Task: estimate the HSE06@PBE result for the cesium gold sulfide Cs₄Au₆S₅ (space group P31m) (under 0.5 GPa pressure).
Answer: computed bandgap energy 3.1 eV

Q: What does PET-OMat-S (machine-learned potential) give for SrSnO3 (space group Imma)?
A: The min. optical phonon freq. at Γ (imag. as negative) is 68.12 cm^-1.

Q: What does DFT-PBEsol give for tin(IV) sulfide (space group P4₂/mnm) (remark: without LO-TO splitting)?
A: The highest optical phonon frequency at Γ is 359 cm^-1.
As measured, SnS2 (P-3m1) has a highest zone-centre phonon of 339 cm⁻¹ (single crystal, room-temperature far-infrared reflectivity).

Q: What does TPSS give for dicalcium germanide (space group P6₃/mmc) (under 4 GPa pressure)?
A: The computed bandgap energy is 0.0 eV.

Q: What does DFT-r2SCAN give for the cerium yttrium cobalt boride CeYCo₆B₄ (space group P6/mmm) (ε_biax = -3% in the (0001) plane) (remark: doubtful)?
A: The strain energy per atom is 23.83 meV per atom.

Q: What does rSCAN give for ordered Sn₀.₅Si₀.₅O₂ (space group P2₁)?
A: The electron effective mass m* is 0.57 mₑ.

Q: What does DFT (LDA) give for ZrNbO4 (space group P21)?
A: The ΔEf is -3.4 eV atom⁻¹.

Task: estimate the SevenNet-0 (machine-learned potential) result for the tin zinc cadmium oxide SnZn₂CdO₄ (space group Pm).
Answer: min. optical phonon freq. at Γ (imag. as negative) 57.68 cm^-1

Q: What does rSCAN give for the lead mercury sulfide Pb₂HgS₃ (space group P3̄m1)?
A: The computed bandgap energy is 0.3 eV.

Q: What does DFT-PBEsol give for Al₂Ga₂PAs₃ (space group Cm)?
A: The average Al-site bond length (4 nearest neighbors) is 2.434 Å.

Task: estimate the DFT-PBEsol result for NiAs-type SnCu.
Answer: lattice parameter along the a axis 4.125 Å, c-axis lattice parameter 4.972 Å, ρ_calc 8.262 g/cm3, average nearest-neighbour interatomic distance 2.586 Å, distance from tin to the closest atom in its first coordination shell 2.686 Å and d_max from Sn to its first coordination shell 2.686 Å
In the lab, SnCu (P63/mmc) shows a = 4.198, c = 5.096 Å (NiAs type, 298 K).

Q: What does SCAN give for the Rh-Cu-Al compound RhCuAl₂ (space group Fm3̄m) ([001], [110] shear strain component = +3.38%)?
A: The DOS within ~0.2 eV of EF is 0.342 states/eV per atom and the mean magnitude of the group velocity on the Fermi surface is 8.709 10⁵ m/s.

Q: What does DFT-PBEsol give for ordered Si₀.₅Ge₀.₅ (space group Imm2)?
A: The volume is 21 A^3/atom.

Task: estimate the DFT-PBEsol result for the Pt-Ni-Cu-Al compound PtNi₃Cu₂Al₄ (space group P3m1) (under biaxial strain of +1% in the (101̄0) plane, other dimensions fixed).
Answer: DOS within ~0.2 eV of EF 0.520 states/eV per atom, strain energy per atom 2.777 meV per atom and average in-plane stress (tensile positive) 3.304 GPa

Task: estimate the DFT-PBEsol result for TiSiC₂ (space group R3m).
Answer: computed bandgap energy 1.2 eV

Task: estimate the DFT-PBEsol result for the hafnium zirconium titanium nitride HfZrTiN₃ (space group Imm2).
Answer: DOS within ~0.2 eV of EF 0.386 states/eV per atom

Q: What does DFT-PBEsol give for YBaCuFeO₅ (space group P4mm) (ε_biax = +1.2% in the (001) plane)?
A: The magnetic moment per atom is 0.5 μB/atom.

Q: What does MACE-MPA-0 (machine-learned potential) give for MgHg₃SeTe₃ (space group P4/mmm)?
A: The ΔEf is -0.2 eV atom⁻¹.

Task: estimate the DFT-PBEsol result for the Ta-Mo compound TaMo₂ (space group P3̄m1).
Answer: K0 258 GPa

Task: estimate the SevenNet-0 (machine-learned potential) result for YSc2B2N5 (space group Immm) (remark: without LO-TO splitting).
Answer: highest optical phonon frequency at Γ 813 cm^-1

Task: estimate the CHGNet 0.3.0 (machine-learned potential) result for the calcium titanium molybdenum oxide Ca₂TiMoO₆ (space group P4/mmm).
Answer: volume 13 A^3/atom

Task: estimate the DFT-PBEsol result for RbLaAsCl (space group R3m) (+1% biaxial strain in the (0001) plane, other dimensions held).
Answer: average nearest-neighbour interatomic distance 3.103 Å, distance from arsenic to the closest atom in its first coordination shell 2.902 Å and d_max from As to its first coordination shell 2.902 Å

Q: What does DFT-PBEsol give for titanium monoaluminide (space group P6̄m2) (ε_biax = +2% in the (0001) plane)?
A: The DOS within ~0.2 eV of EF is 1.339 states/eV per atom, the mean magnitude of the group velocity on the Fermi surface is 2.880 10⁵ m/s and the average in-plane stress (tensile positive) is 3.641 GPa.

Task: estimate the DFT-PBEsol result for gamma-tungstic oxide (ε_biax = -1% in the (001) plane) (remark: doubtful).
Answer: harmonic average of the effective mass of holes over crystal directions 1.775 mₑ

Q: What does HSE06@PBE give for ordered GaTe₀.₅Se₀.₅ (space group P3m1) (under 4 GPa pressure)?
A: The computed minimum vertical band gap is 1.016 eV.
When GaTe0.5Se0.5 (alloy, monoclinic, C2/m) is measured, the band gap is 1.8 eV (nanostructure, photoluminescence).

Q: What does rigid-ion Morse (force field) give for GeSi3O8 (space group Immm) (+1.5% biaxial strain in the (001) plane)?
A: The volume is 9 A^3/atom.

Q: What does DFT-PBE give for Ge₃HfO₈ (space group Immm) (-0.75% uniaxial deformation along [010])?
A: The electron effective mass m* is 0.24 mₑ.

Task: estimate the DFT-PBE result for ordered Mg₀.₈Zn₀.₂O (space group R3̄m) (ε_biax = -3% in the (101̄0) plane).
Answer: lattice parameter along the a axis 3.037 Å, c-axis lattice parameter 35.83 Å, ρ_calc 4.327 g/cm3, average nearest-neighbour interatomic distance 2.078 Å, distance from zinc to the closest atom in its first coordination shell 2.104 Å and d_max from Zn to its first coordination shell 2.187 Å

Q: What does PBE+U give for the lead iron titanium oxide PbFe₂TiO₆ (space group R3) (ε_biax = +0.5% in the (0001) plane)?
A: The magnetic moment per atom is 0.0 μB/atom.

Q: What does DFT-PBEsol give for the barium bismuth niobium oxide Ba₂BiNbO₆ (space group P4/mmm)?
A: The lattice parameter along the a axis is 4.272 Å, the c-axis lattice parameter is 8.528 Å, the ρ_calc is 7.176 g/cm3 and the average nearest-neighbour interatomic distance is 2.242 Å.

Task: estimate the HSE06@PBE result for HfZr3S8 (space group P-4m2).
Answer: computed bandgap energy 1.9 eV

Task: estimate the r2SCAN+rVV10 result for the hafnium tin sulfide HfSnS₄ (space group P3̄m1).
Answer: harmonic average of the effective mass of holes over crystal directions 0.720 mₑ